First-principles data

| Formula | Space group | System | Functional | Remark | Result | experiment |
|---|---|---|---|---|---|---|
| TiSnSe$_{4}$ | I-4m2 | - | MACE-MPA-0 (machine-learned potential) | - | frequency of the lowest Γ-point optical mode (negative values denote imaginary frequencies) -93.72 cm^-1 | - |
| rhombohedral chromium(III) selenide | - | biaxially strained by +1.2% in the (0001) plane | SevenNet-l3i5 (machine-learned potential) | - | strain energy per atom 1.899 meV per atom; ⟨σ$_{∥}$⟩ (tension positive) 1.232 GPa | - |
| InAl$_{2}$BN$_{4}$ | P3m1 | - | HSE06 hybrid DFT | - | computed band gap 2.1 eV | - |
| Co$_{2}$PtPdSi$_{2}$ | P-4m2 | uniaxial [001] strain of +1.5% | DFT (PBE) | - | atomic volume 14 Å³/atom | - |
| cubic strontium titanate | Pm-3m | biaxially strained by +2.4% in the (110) plane | RPBE | - | frequency of the lowest Γ-point optical mode (negative values denote imaginary frequencies) -263.8 cm^-1 | - |
| NbSSe | P-6m2 | P-6m2 order with 35% unlike pairs | DFT-LDA | doubtful | DOS near E$_{F}$ (about ±0.4 eV) 0.695 states/eV per atom | - |
| Ag3Cu3Sn2 | Pm | - | DFT (PBE) | doubtful: it includes the strain energy of another functional's geometry | formation energy per atom 0.1 eV per atom | - |
| ordered In$_{0.5}$AlGa$_{0.5}$S$_{3}$ | Cm | - | SevenNet-0 (machine-learned potential) | doubtful: it relaxed to a cell whose proportions differ from the given one's by over 8% | bulk modulus B$_{0}$ 20 GPa | - |
| Hf$_{6}$C$_{5}$N | C2/m | - | DFT-LDA | - | formation energy per atom -1.2 eV per atom | - |
| cuprite (cuprous oxide) | - | +2.4% (111) biaxial strain, out-of-plane dimension fixed | DFT (PBEsol) | - | frequency of the lowest Γ-point optical mode (negative values denote imaginary frequencies) 66.30 cm^-1 | - |
| ordered Hf$_{0.2}$Zr$_{0.8}$O$_{2}$ | I4/m | biaxially strained by +1.5% in the (001) plane | DFT (PBEsol) | doubtful: the result may have an error that comes from the set-up or the analysis | CBM effective mass 0.77 mₑ | - |
| silica | P3$_{1}$21 | - | DFT (PBE) | - | computed smallest direct gap 6.009 eV | SiO2 (P42/mnm): optical gap 8.75 eV (single crystal, 290 K, optical absorption threshold) |
| PtSi$_{5}$C$_{5}$Sn | P3m1 | - | DFT (PBEsol) | - | D$_{calc}$ 5.768 g cm⁻³; mean NN distance 1.935 Å; a 3.167 Å; unit-cell edge length c 17.05 Å; mean distance d$_{avg}$ of the 4 nearest atoms from the Pt site 2.376 Å | - |
| NiAs-type SnCu | - | - | PET-MAD-S 1.6 (machine-learned potential) | - | atomic volume 19 Å³/atom | volume 19.33 Å³/atom (diffraction) |
| ordered SnMoS$_{0.5}$Se$_{3.5}$ | P3m1 | - | DFT-LDA | doubtful: it includes the strain energy of another functional's geometry | formation energy per atom -0.3 eV per atom | - |
| NaLaZr$_{2}$O$_{6}$ | P4/mmm | - | DFT (PBEsol) | doubtful | CBM effective mass 0.58 mₑ | - |
| Ta$_{4}$PI | P4mm | - | rev-vdW-DF2 | - | formation energy per atom -0.2 eV per atom | - |
| ordered Ga$_{0.5}$In$_{0.5}$P$_{0.5}$Sb$_{0.5}$ | R3m | uniaxial [0001] strain of -1.6% | DFT (PBEsol) | - | strain energy per atom 2.282 meV per atom; uniaxial stress (tension positive) -1.670 GPa | - |
| ZrMoCo6 | Pmm2 | - | WC | - | magnetic moment per atom 0.5 μB/atom | - |
| SrPbAl4Te8 | P422 | - | DFT (PBE) | - | D$_{calc}$ 5.038 g cm⁻³; mean NN distance 2.774 Å; a 8.333 Å; unit-cell edge length c 6.758 Å; mean distance d$_{avg}$ of the 8 nearest atoms from the Sr site 3.527 Å | - |
| Nb$_{6}$SiC$_{2}$N$_{3}$ | Amm2 | uniaxial [001] strain of +0.8% | r2SCAN meta-GGA | - | atomic volume 12 Å³/atom | - |
| RuNiAl$_{2}$ | P4/mmm | - | r2SCAN+rVV10 | - | DOS near E$_{F}$ (about ±0.2 eV) 0.208 states/eV per atom; average electron speed at the Fermi level 6.702 10⁵ m/s | - |
| magnesium oxide | P6$_{3}$mc | - | PBE0@PBE | - | computed smallest direct gap 5.782 eV | MgO (Fm-3m): band gap 7.6 eV |
| A15 Nb$_{3}$Au | - | -3% strain along [111], no Poisson relaxation | DFT (PBEsol) | - | strain energy per atom 14.53 meV per atom; uniaxial stress (tension positive) -8.801 GPa | - |
| zinc silicon nitride | P3m1 | - | DFT (PBEsol) | - | a 3.044 Å; unit-cell edge length c 5.210 Å; D$_{calc}$ 4.825 g cm⁻³; mean NN distance 1.781 Å; smallest first-neighbour distance of nitrogen 1.654 Å; first-shell N bond distance (max.) 2.083 Å | - |
| BaCu$_{3}$O$_{4}$ | Cmmm | - | PBE+D3 | - | DOS near E$_{F}$ (about ±0.2 eV) 0.371 states/eV per atom | - |
| titanium disulfide | - | free-standing 2D crystal | PBE+SOC | - | average two-dimensional elastic modulus E$_{2D}$ 73.89 N/m | - |
| W$_{2}$AlN$_{3}$ | Immm | under 12 GPa | PET-MAD-S 1.6 (machine-learned potential) | - | atomic volume 9 Å³/atom | - |
| PbSnS2 | Pmm2 | - | DFT (PBE) | without LO-TO splitting | ω$_{max}$(Γ) 130 cm^-1 | - |
| Mg4SSeTe2 | Pm | - | SevenNet-0 (machine-learned potential) | - | atomic volume 29 Å³/atom | - |
| GaAlN2 | Cm | - | DFT-LDA | - | directionally averaged hole effective mass (harmonic mean) 0.595 mₑ | - |
| PbTaTe$_{3}$ | P6$_{3}$/mmc | under 3 GPa | DFT (PBEsol) | - | relative volume variation -5.034 % | - |